Calculated properties

According to r²SCAN, M'-LuTaO4 (P2/c) has a density of 9.719 g/cc, a mean nearest-neighbor separation of 1.972 Å, a cell parameter a of 5.070 Å, a b of 5.421 Å, a c-axis lattice parameter of 5.251 Å and an interaxial angle β in the conventional cell of 96.14 degrees. In the lab, it shows a = 5.237, b = 5.424, c = 5.058 Å (M'-type fergusonite, P2/a, ceramic, P2/a setting, powder XRD, on the paper's own axes). In the lab, LuTaO4 (phase not stated) shows a density of 9.75 g/cm³. According to r2SCAN+D3(BJ), Ta2WS4Te2 (P3m1) has a density of 7.847 g/cc, a mean nearest-neighbor separation of 2.555 Å, a cell parameter a of 3.378 Å, a c-axis lattice parameter of 19.90 Å and a mean W-site bond distance (CN = 6) of 2.704 Å. According to PBEsol, rhombohedral bismuthyl fluoride (R-3m) has a density of 8.824 g/cc, a mean nearest-neighbor separation of 2.325 Å, a cell parameter a of 3.967 Å, a c-axis lattice parameter of 20.21 Å and a mean Bi-site bond distance (CN = 8) of 2.465 Å. When BiOF (zavaritskite, P4/nmm) is measured, the density is 9.21 g/cm³ (from X-ray cell). At the r²SCAN level, orthorhombic GaScZn2 (Cmcm) shows a density of 6.163 g/cc, a mean nearest-neighbor separation of 2.594 Å, a cell parameter a of 4.177 Å, a b of 9.808 Å, a c-axis lattice parameter of 6.458 Å and a mean Sc-site bond distance (CN = 17) of 3.141 Å. At the HSE06 level, monoclinic CdRb4SiSnZn (Cm) shows a density of 3.541 g/cc, a mean nearest-neighbor separation of 3.127 Å, a cell parameter a of 8.349 Å, a b of 11.27 Å, a c-axis lattice parameter of 6.641 Å and an interaxial angle β in the conventional cell of 90.82 degrees. According to r²SCAN, orthorhombic Al5CoNiTa (Pmm2) has a density of 6.519 g/cc, a mean nearest-neighbor separation of 2.564 Å, a cell parameter a of 3.599 Å, a b of 3.795 Å, a c-axis lattice parameter of 8.083 Å and a mean Co-site bond distance (CN = 12) of 2.642 Å. At the PBEsol level, Zr2Rh4NiPd (Cmmm) shows a density of 10.74 g/cc, a mean nearest-neighbor separation of 2.704 Å, a cell parameter a of 7.625 Å, a b of 7.868 Å, a c-axis lattice parameter of 3.913 Å and a mean Zr-site bond distance (CN = 12) of 2.748 Å. At the PBEsol level, Ce2Pt4ZnAl3 (P-4m2) shows a density of 10.94 g/cc, a mean nearest-neighbor separation of 2.621 Å, a cell parameter a of 4.118 Å, a c-axis lattice parameter of 10.81 Å and a first-shell ⟨d⟩ at the Al site of 2.510 Å. At the r²SCAN level, Mg2Hf4CN (P-3m1) shows a density of 9.284 g/cc, a mean nearest-neighbor separation of 2.482 Å, a cell parameter a of 3.256 Å, a c-axis lattice parameter of 15.36 Å and a mean Hf-site bond distance (CN = 3) of 2.240 Å. At the PBEsol level, rhombohedral Ir3Mg4 (R-3m) shows a density of 9.935 g/cc, a mean nearest-neighbor separation of 2.609 Å, a cell parameter a of 4.483 Å, a c-axis lattice parameter of 19.41 Å and a first-shell ⟨d⟩ at the Mg site of 2.908 Å. According to rev-vdW-DF2, orthorhombic arsenic(II) sulfide (Cmc21) has a density of 4.274 g/cc, a mean nearest-neighbor separation of 2.384 Å, a cell parameter a of 11.53 Å, a b of 4.677 Å, a c-axis lattice parameter of 9.250 Å and a shortest As–X distance (X any atom) of 2.382 Å. In experiments on AsS (realgar, P21/c), the density is 3.56 g/cm³. According to r2SCAN+rVV10, monoclinic ClCoTe (P21/m) has a density of 5.707 g/cc, a mean nearest-neighbor separation of 2.395 Å, a cell parameter a of 5.867 Å, a b of 3.515 Å, a c-axis lattice parameter of 6.268 Å and an interaxial angle β in the conventional cell of 91.77 degrees. At the r2SCAN+D3(BJ) level, monoclinic elemental chlorine (C2/m) shows a density of 2.191 g/cc, a c-axis lattice parameter of 9.096 Å and an interaxial angle β in the conventional cell of 109.0 degrees. As measured, Cl2 (orthorhombic, Cmce) has a density of 2030 kg/m³. At the PBEsol level, tetragonal MnPb3Ru4 (I4/mmm) shows a density of 13.53 g/cc, a mean nearest-neighbor separation of 2.752 Å, a cell parameter a of 4.551 Å, a c-axis lattice parameter of 12.81 Å and a first-shell ⟨d⟩ at the Pb site of 2.936 Å. At the r²SCAN level, MgCd2Y3Au2Ag (Ama2) shows a density of 8.287 g/cc, a mean nearest-neighbor separation of 2.875 Å, a cell parameter a of 7.967 Å, a b of 13.27 Å and a c-axis lattice parameter of 7.715 Å. According to r²SCAN, monoclinic Pb7SiSn2 (Cm) has a density of 7.503 g/cc, a mean nearest-neighbor separation of 2.851 Å, a cell parameter a of 24.74 Å, a b of 4.735 Å, a c-axis lattice parameter of 6.736 Å and an interaxial angle β in the conventional cell of 105.7 degrees.